Simulation summary

Calculations on rhombohedral Zn2Be2STe3 (R3m) with PET-OMat-S (machine-learned potential) (remark: without LO-TO splitting) yield a top optical phonon of 563 cm-1.
With PBEsol, we obtain for Au4CuGa (Cmmm) (remark: without LO-TO splitting) a top optical phonon of 182 cm-1.
With PBEsol, we obtain for monoclinic GeSi3O8 (P2/m) (remark: without LO-TO splitting) a top optical phonon of 944 cm-1.
Calculations on tetragonal Pt4ErSr2Si3 (P-4m2) with PET-OMat-S (machine-learned potential) (remark: without LO-TO splitting) yield a top optical phonon of 322 cm-1.
With HISS, we obtain for cubic PbCo2Fe (Fm-3m) (remark: without LO-TO splitting) a top optical phonon of 178 cm-1.
Calculations on tetragonal AlIn2P2As (I4/mmm) with BEEF-vdW (remark: without LO-TO splitting) yield a top optical phonon of 221 cm-1.
With PET-OMAD-S (machine-learned potential), we obtain for Sr4SSe3 (Cmmm) (remark: without LO-TO splitting) a top optical phonon of 195 cm-1.
With PBEsol, we obtain for orthorhombic Cu2LuMg (Cmcm) (remark: without LO-TO splitting) a top optical phonon of 246 cm-1.
Calculations on HfZr2NbO8 (I4/mmm) with MACE-MPA-0 (machine-learned potential) (remark: without LO-TO splitting) yield a top optical phonon of 641 cm-1.
With PET-OMAD-S (machine-learned potential), we obtain for tetragonal Ga2NbTiAs2 (P4mm) (remark: without LO-TO splitting) a top optical phonon of 270 cm-1.
Calculations on C15 Al2Sc (Fd-3m) (on the lattice of UAl2) with MACE-MPA-0 (machine-learned potential) (remark: without LO-TO splitting) yield a top optical phonon of 373 cm-1.
Calculations on FePdCu2 (I-4m2) with PBEsol (remark: without LO-TO splitting) yield a top optical phonon of 254 cm-1.
With r²SCAN+D3(BJ), we obtain for CO2 (Pnma) (at 4 GPa) (remark: without LO-TO splitting) a top optical phonon of 2437 cm-1. Measurements on CO2 (alpha-CO2 (cubic), Pa-3) find a highest zone-centre phonon of 2344 cm⁻¹ (film, 65 K, infrared transmission spectroscopy).
With SevenNet-l3i5 (machine-learned potential), we obtain for orthorhombic In8As3Sb5 (C222) (remark: without LO-TO splitting) a top optical phonon of 122 cm-1.
With PBEsol, we obtain for monoclinic AlInCu2O4 (P2/m) (remark: without LO-TO splitting) a top optical phonon of 702 cm-1.
Calculations on orthorhombic AlW5Ta6 (Immm) with PBEsol (remark: without LO-TO splitting) yield a top optical phonon of 306 cm-1.
Calculations on tetragonal CSi7 (P-4m2) with GFN1-xTB (tight binding) (remark: without LO-TO splitting) yield a top optical phonon of 491 cm-1.
Calculations on triclinic C26H18Se2 (P-1) (at 2 GPa) with rVV10 (remark: without LO-TO splitting) yield a top optical phonon of 3169 cm-1.
Calculations on Mg2Sb2O7 (C2/m) with r2SCAN (remark: without LO-TO splitting) yield a top optical phonon of 967 cm-1.
With SevenNet-0+D3(BJ) (machine-learned potential), we obtain for trigonal AgRbSiCl6 (P312) (remark: without LO-TO splitting) a top optical phonon of 463 cm-1.
With PET-OMat-S (machine-learned potential), we obtain for CoFe4Ni3 (C2) (remark: without LO-TO splitting) a top optical phonon of 288 cm-1.
With vdW-DF3-opt2, we obtain for orthorhombic CS2 (Pnma) (at 2 GPa) (remark: without LO-TO splitting) a top optical phonon of 1521 cm-1. Measurements on CS2 (Cmce) at ambient pressure find a highest zone-centre phonon of 1530 cm⁻¹ (ATR infrared).
Calculations on hexagonal InHf4C2As (P-6m2) with PET-OMat-S (machine-learned potential) (remark: without LO-TO splitting) yield a top optical phonon of 558 cm-1.
Calculations on trigonal CdMnPbF6 (P312) with PET-OMat-S (machine-learned potential) (remark: without LO-TO splitting) yield a top optical phonon of 387 cm-1.
With PET-OMat-S (machine-learned potential), we obtain for orthorhombic Bi2Ti (Pnma) (remark: without LO-TO splitting) a top optical phonon of 205 cm-1.
Calculations on FeNiAl2 (P4/mmm) with LDA (remark: doubtful: differences from other cells or methods may come from unequal k-meshes, smearings or other settings; without LO-TO splitting) yield a top optical phonon of 403 cm-1.
Calculations on trigonal WVS3Se (P3m1) with rVV10 (remark: without LO-TO splitting) yield a top optical phonon of 399 cm-1.
Calculations on TlMgSbBr6 (P312) with PBEsol (remark: without LO-TO splitting) yield a top optical phonon of 241 cm-1.
Calculations on triclinic C12H36Cl12O6S6Tc3 (P-1) with r²SCAN+rVV10 (remark: without LO-TO splitting) yield a top optical phonon of 3168 cm-1.
Calculations on tetragonal SnUS (P4/nmm) with HSE06 (remark: doubtful: the cells may be in different spin or electronic states, so their differences needn't come from the stated change; without LO-TO splitting) yield a top optical phonon of 241 cm-1.
Calculations on In5CN4 (I4/m) with PET-OMAD-S (machine-learned potential) (remark: without LO-TO splitting) yield a top optical phonon of 494 cm-1.
Calculations on trigonal Zr3Si5C8 (P3m1) with PET-OMat-S (machine-learned potential) (remark: without LO-TO splitting) yield a top optical phonon of 847 cm-1.